Within r²SCAN+D3(BJ), S4 Se2 Zr3 (C2/m) is found to have an atomic volume of 23.7 Å3/atom.
Within SevenNet-l3i5 (machine-learned potential), Sr (Fm-3m) is found to have an atomic volume of 54.8 Å3/atom. Measurements on Sr (Fm-3m) find a volume of 56.32 Å³/atom (diffraction).
O1 Zn1 was studied in DFT-PBEsol, where its atomic volume equals 11.8 Å3/atom. When it is measured, the volume is 11.90 Å³/atom (293 K, diffraction).
Li4Al3GaC4 (P-43m) was studied in DFT-PBEsol (remark: doubtful), where its atomic volume equals 9.8 Å3/atom.
Within PET-OMAD-S (machine-learned potential), Ca1 Cd1 O8 S2 (Amm2) is found to have an atomic volume of 12.4 Å3/atom.
Se1 Te1 W1 (P63mc) was studied in DFT (LDA), where its atomic volume equals 22.0 Å3/atom.
As5 P3 Zr4 (Pm) was studied in DFT-PBEsol, where its atomic volume equals 17.7 Å3/atom.
spinel Zn2SnO4 (Fd-3m) was studied in MACE-MPA-0 (machine-learned potential), where its atomic volume equals 12.0 Å3/atom.
MnP-type ZrTe was studied in PET-MAD-S 1.6 (machine-learned potential), where its atomic volume equals 24.9 Å3/atom. Experimentally, ZrTe (Pnma) has a volume of 24.20 Å³/atom (293 K, diffraction).
orthorhombic FeTe2 was studied in SevenNet-0 (machine-learned potential), where its atomic volume equals 21.3 Å3/atom. Measurements on FeTe2 (Pnnm) find a volume of 21.44 Å³/atom (diffraction).
Ir1 Pd1 (P4/mmm) was studied in MACE-MPA-0 (machine-learned potential), where its atomic volume equals 14.7 Å3/atom.
rock-salt BaTe (Fm-3m) was studied in MACE-MPA-0 (machine-learned potential), where its atomic volume equals 44.4 Å3/atom. Experimentally, it has a volume of 42.62 Å³/atom (diffraction).
Mo1 Se3 Te1 W1 (C2/m) was studied in MACE-MPA-0+D3(BJ) (machine-learned potential), where its atomic volume equals 21.6 Å3/atom.
Within DFT-PBEsol, Al3 Fe2 Ni1 (P-3m1) is found to have an atomic volume of 11.5 Å3/atom.
Within PET-OMAD-S+D3(BJ) (machine-learned potential), Al1 In1 Sb2 (P-4m2) is found to have an atomic volume of 30.6 Å3/atom.
Within Stillinger-Weber (force field), Cd2 Hg1 Se1 Te2 (Imm2) is found to have an atomic volume of 31.8 Å3/atom.
Within DFT-PBEsol, Ag1 F1 S1 Sr1 (P4/nmm) is found to have an atomic volume of 18.2 Å3/atom.
Within DFT-PBEsol, Ru2 Si2 Y1 (I4/mmm) is found to have an atomic volume of 16.3 Å3/atom.
pyrite-type SnO2 (Pa-3) was studied in r²SCAN+rVV10, where its atomic volume equals 11.0 Å3/atom. In experiments on SnO2 (P42/mnm), the volume is 11.91 Å³/atom (diffraction).
Within DFT-PBEsol, Al4 Ga1 P2 Sb3 (R3m) is found to have an atomic volume of 25.4 Å3/atom.
Within r²SCAN+D3(BJ), GeSSe (P3m1) is found to have an atomic volume of 21.2 Å3/atom.
SiS2-type BeI2 was studied in PBE+D3(BJ), where its atomic volume equals 33.2 Å3/atom. When BeI2 (Ibam) is measured, the volume is 34.29 Å³/atom (diffraction).
Al3 B1 In1 P5 (Cm) was studied in DFT-PBE, where its atomic volume equals 19.7 Å3/atom.
Al4 As3 P1 (P-43m) was studied in DFT-PBE, where its atomic volume equals 23.2 Å3/atom.
Hf1 O6 Pb2 Ti1 (P4/mmm) was studied in MACE-MPA-0 (machine-learned potential), where its atomic volume equals 13.5 Å3/atom.
Within WC, rutile ZnF2 (P42/mnm) is found to have an atomic volume of 11.7 Å3/atom. Experimentally, it has a volume of 11.55 Å³/atom (diffraction).
Within DFT-PBEsol, O3 W1 (Cmcm) is found to have an atomic volume of 13.9 Å3/atom. In the lab, O3 W1 (P21/c) shows a volume of 13.24 Å³/atom (diffraction).
Within PET-OMat-S (machine-learned potential), InGa2Sb3 (P3m1) is found to have an atomic volume of 32.2 Å3/atom.
Within SevenNet-l3i5 (machine-learned potential), Ge4 Si2 W3 (Fmm2) is found to have an atomic volume of 14.8 Å3/atom.
Within DFT-PBEsol, perovskite KNiF3 is found to have an atomic volume of 12.8 Å3/atom.
Within SevenNet-0 (machine-learned potential), Al4 Cu1 Ru1 (I422) is found to have an atomic volume of 15.5 Å3/atom.
Within DFT-PBE, φ-AgIn2 (I4/mcm) is found to have an atomic volume of 23.4 Å3/atom. Experimentally, it has a volume of 22.17 Å³/atom (diffraction).